C(111) surface in Fd-3m, 14.4 Å film with H-terminated surfaces | r2SCAN | IP 3.5 eV
BiInSe<sub>2</sub>Te in R3m, two-dimensional (2D) nanosheet, 3 monolayers | HSE06@PBE (remark: doubtful) | IP 5.6 eV
ordered Mg<sub>0.5</sub>Zn<sub>0.5</sub>O(11-20) surface in P3m1, film thickness 8.2 Å | PBE | IP 5.3 eV
ordered Ga<sub>0.6</sub>Al<sub>0.4</sub>P(11-20) surface in R3m, film thickness 7.8 Å | HSE06+D3(BJ) | IP 6.0 eV
YAl<sub>2</sub>N<sub>3</sub>(10-10) surface in P-3m1, film thickness 13.4 Å | PBE | IP 2.2 eV
MoSeTe in P-3m1, sheet, 3 layers | PBE+D3(BJ) (remark: doubtful) | IP 4.8 eV
wakefieldite (YVO<sub>4</sub>), (110) slab, film thickness 7.5 Å | RPBE | IP 7.4 eV
rh-In<sub>2</sub>O<sub>3</sub>(0001) surface, film thickness 12.3 Å | PBE | IP 6.3 eV [observed: In2O3 (Ia-3): ionisation energy 8.15 eV]
Sc<sub>3</sub>InAlN<sub>5</sub>(110) surface in I4mm, film thickness 4.4 Å | RPBE | IP 3.4 eV
ordered GaTe<sub>0.5</sub>Se<sub>0.5</sub> in R3m, two-dimensional (2D) nanosheet, 2 monolayers | HSE06@PBE (remark: doubtful) | IP 5.2 eV
ilmenite-type LiAsO3 in R-3, (11-20) surface, 7.2 Å film | revPBE+D3(BJ) | IP 7.5 eV
Ba<sub>3</sub>ZnP<sub>2</sub>S(110) surface in P4/mmm, film thickness 13.2 Å | PBEsol | IP 2.8 eV
NaYF<sub>4</sub>(11-20) surface in R-3m, film thickness 5.9 Å | PBE | IP 8.1 eV
orthorhombic tridymite (SiO2) in C2221, (110) surface, 13.1 Å film | PBE | IP 6.6 eV [observed: SiO2 (amorphous): ionisation energy 9.4 eV]
CuInTe2 in I-42d, (110) surface, 4.4 Å film | PBEsol | IP 4.8 eV
2H-WS<sub>2</sub> in P6<sub>3</sub>/mmc, two-dimensional (2D) nanosheet, layer count 1 | LDA | IP 5.9 eV [observed: WS2 (R3m): ionisation energy 5.74 eV (film, 1 layer)]
zinc-blende Si<sub>0.5</sub>Ge<sub>0.5</sub>(110) surface, 9.8 Å film with H-terminated surfaces | HSEsol | IP 4.9 eV
BAs in Fmm2, two-dimensional (2D) nanosheet, 4 monolayers | PBE | IP 4.6 eV
ordered Cd<sub>0.5</sub>Mg<sub>0.5</sub>O(10-10) surface in R-3m, film thickness 5.4 Å | r2SCAN | IP 4.1 eV
MgZn<sub>2</sub>O<sub>3</sub>(010) surface in Imm2, film thickness 19.4 Å | PBE | IP 6.2 eV
4H-Ge(0001) surface in P6<sub>3</sub>/mmc, 6.7 Å film with H-terminated surfaces | PBE | IP 4.7 eV
ZrTi<sub>2</sub>SnS<sub>8</sub> in Pm, two-dimensional (2D) nanosheet, layer count 1 | PBE+D3(BJ) | IP 6.2 eV
InS in P6<sub>3</sub>/mmc, two-dimensional (2D) nanosheet, 2 monolayers | HSEsol | IP 6.7 eV
alpha-Ga<sub>2</sub>O<sub>3</sub>(0001) surface, film thickness 6.7 Å | PBE | IP 7.3 eV
BeSnP2 in I-42d, (110) surface, 9.5 Å film | BLYP | IP 5.0 eV
rutile TiO<sub>2</sub>(001) surface, film thickness 7.4 Å | HSEsol | IP 6.7 eV [observed: ionisation energy 7.36 eV (single crystal, (001) face, photoelectron spectroscopy)]
MoO<sub>3</sub>-II, two-dimensional (2D) nanosheet, 2 monolayers | vdW-DF2 | IP 8.7 eV [observed: MoO3 (Pnma): ionisation energy 9.5 eV]
zinc-blende BP(110) surface, film thickness 11.3 Å | PBEsol | IP 5.6 eV
VNbO<sub>4</sub>(110) surface in I4<sub>1</sub>md, film thickness 9.4 Å | r2SCAN | IP 5.7 eV
GeSb<sub>2</sub>Se<sub>2</sub>Te<sub>2</sub> in R3m, two-dimensional (2D) nanosheet, layer count 1 | LDA (remark: doubtful) | IP 4.9 eV
ordered InSe<sub>0.5</sub>S<sub>0.5</sub>, two-dimensional (2D) nanosheet | PBEsol (remark: doubtful) | IP 6.1 eV
wurtzite CdTe in P63mc, (11-20) surface, 6.9 Å film | PBEsol | IP 5.5 eV [observed: CdTe (F-43m): ionisation energy 5.9 eV (photoemission threshold)]